DFT results

| compound | symmetry | case | functional | result | experimental value |
|---|---|---|---|---|---|
| orthorhombic hafnium titanium oxide HfTi3O8 | Immm | sulfur dopant on an oxygen site (site 2 of 3), 1/32 substitution | rev-vdW-DF2 | computed widest gap near the Fermi level 1.252 eV; computed gap between filled and empty levels 1.252 eV | - |
| tetragonal TaSrNO2 | P4mm | sulfur dopant on a nitrogen site, 1/6 substitution | DFT-HSE06 | computed widest gap near the Fermi level 2.908 eV; computed gap between filled and empty levels 0.000 eV | undoped TaSrNO2 (alloy, I4/mcm): band gap = 2.16 eV (diffuse reflectance) |
| trigonal magnesium zinc sulfide MgZn3S4 | P3m1 | neutral sulfur vacancy defect (site 8 of 8), 48 atoms per supercell | DD-r2SCANH | computed widest gap near the Fermi level 3.401 eV; computed gap between filled and empty levels 3.401 eV | Zn0.75Mg0.25S (alloy, P63mc): band gap = 3.95 eV (film, 300 K, optical transmission) |
| MgCdZn4O6 | P3 | neutral Zn vacancy (site 2 of 2), 36-atom cell | DFT-r2SCAN | computed widest gap near the Fermi level 1.417 eV; computed gap between filled and empty levels 0.000 eV | - |
| Ca2Ta2O7 | Fd-3m | S substituting for O (next to 2 Ta), 1 in 28 | HSE12 | computed widest gap near the Fermi level 3.673 eV; computed gap between filled and empty levels 3.673 eV | - |
| orthorhombic GaZn2NO2 | Cmc2_1 | cadmium dopant on a gallium site, 1/6 substitution | GW (G0W0@r2SCAN) | computed widest gap near the Fermi level 0.690 eV | - |
| tetragonal barium strontium hafnium oxide Ba2SrHf2O7 | I4/mmm | neutral strontium-on-hafnium antisite defect, 24 atoms per supercell | DFT-HSE06 | computed widest gap near the Fermi level 3.689 eV; computed gap between filled and empty levels 0.000 eV; net spin moment of the cell 2 μB; largest spin moment on one atom 0.595 μB | - |
| KAuO2 | Cmcm | neutral Li interstitial, 48-atom cell | PBE0 | computed widest gap near the Fermi level 2.552 eV; net spin moment of the cell 1 μB; largest spin moment on one atom 0.119 μB | - |